First-principles data

HSE06@PBE run on monoclinic SnSiO₄ (P2₁/c), +1% [100] uniaxial strain finished: theoretical E_gap = 3.93 eV
PBE+D3(BJ) run on rocksalt zinc oxide finished: theoretical E_gap = 0.81 eV; vs experiment: ZnO (phase not stated): band gap = 3.4 eV (Zn-excess phosphor)
PBEsol run on orthorhombic Ni₃FeB₂ (Fmm2), +3% strain along the [010] axis, no transverse cell relaxation (remark: not the ground state) finished: theoretical E_gap = 0.00 eV
r²SCAN run on rhombohedral Zn₅S₃Se₂ (R3m) finished: theoretical E_gap = 2.04 eV
HSEsol run on triclinic TiHfBr₅Cl₃ (P1) finished: theoretical E_gap = 2.76 eV
r²SCAN run on Th3Tl5 (Cmcm), +1% biaxial strain in the (001) plane, other dimensions held finished: theoretical E_gap = 0.00 eV
HSEsol run on rhombohedral carbon (C) (R-3) finished: theoretical E_gap = 4.61 eV; vs experiment: C (diamond, Fd-3m): band gap = 5.47 eV
PBEsol0 run on Sn2GeSeTe2 (P3m1) (remark: doubtful: the step to a band edge, which was taken from another method's bands, may not hold here) finished: theoretical E_gap = 0.76 eV
HSE06 run on monoclinic MoMnS₃ (P2₁/m), with the lattice vectors of TiMoS₃ finished: theoretical E_gap = 0.00 eV
WC run on cubic VMg₇ (Fm-3m) (remark: not the ground state) finished: theoretical E_gap = 0.00 eV
revPBE run on spinel Sc₂ZnO₄ finished: theoretical E_gap = 3.13 eV
HSE06 run on trigonal Al₄TeSe₂S (P3m1), +2.25% shear deformation between [1-100] and [11-20] finished: theoretical E_gap = 1.00 eV
GW (G₀W₀@PBEsol) run on trigonal Zn₂SSe (P3m1), -2.25% [0001] uniaxial strain finished: theoretical E_gap = 2.73 eV
PBEsol run on ilmenite magnesium titanate finished: theoretical E_gap = 3.60 eV; vs experiment: band gap = 3.7 eV (geikielite)
LDA run on B2NP (P-6m2), at 6 GPa finished: theoretical E_gap = 0.00 eV
GW (G₀W₀@PBEsol) run on AlBNP (P3m1) finished: theoretical E_gap = 2.09 eV
LAK run on cubic Cd₇Pd₃ (Im-3m) finished: theoretical E_gap = 0.00 eV
r2SCAN+rVV10 run on monoclinic scandium tantalate (ScTaO₄) (P2₁/c) finished: theoretical E_gap = 4.14 eV
GW (G₀W₀@PBE) run on BeO (P42/mnm) finished: theoretical E_gap = 9.95 eV; vs experiment: BeO (P63mc): band gap = 10.6 eV
HSE06@PBE run on InGaPAs (Pm), +3% biaxial strain in the (100) plane (remark: doubtful: the gap is so narrow that the bands may be crossed or inverted) finished: theoretical E_gap = 0.06 eV
HSEsol run on monoclinic SnHfS₂Se₂ (Pm), under biaxial strain of +2.4% in the (100) plane, other dimensions fixed finished: theoretical E_gap = 0.24 eV
WC run on tetragonal Mg₅SSe₄ (I-4m2) finished: theoretical E_gap = 2.61 eV
PBE run on rhombohedral Sn₂Si₃CGe₄ (R3m) finished: theoretical E_gap = 0.00 eV
rSCAN run on tetragonal BSbO₄ (I-4) finished: theoretical E_gap = 3.38 eV